First-principles data

crystal, space group, system, observed, method, volume [Å³/atom]
Sc3Cu4, "I4/mmm, no. 139", +1.6% biaxial strain in the (001) plane, -, DFT-HSE06, 17.0
SrCoHgGa2, "P4/mmm, no. 123", -, -, vdW-DF3-opt2, 21.3
TiTa4Mn5, "P4/mmm, no. 123", -, -, DFT-r2SCAN, 13.9
Ir2InB, "Cmcm, no. 63", -, -, DFT-r2SCAN, 13.8
Mg3GaSn4, "Pmmm, no. 47", +0.5% biaxial strain in the (001) plane, -, DFT-PBEsol, 23.0
Ti3Ni4, I4/mmm, -, "Ti3Ni4 (R-3): volume 13.03 Å³/atom (293 K, diffraction)", DFT-r2SCAN, 13.0
Ta6WMo, "I4/mmm, no. 139", +0.5% biaxial strain in the (110) plane, -, EAM (force field), 17.4
stannite-type Cu2HgGeS4, -, +1% biaxial strain in the (100) plane, unstrained Cu2HgGeS4 (I-42m): volume 19.84 Å³/atom (diffraction), HSE12+SOC, 20.2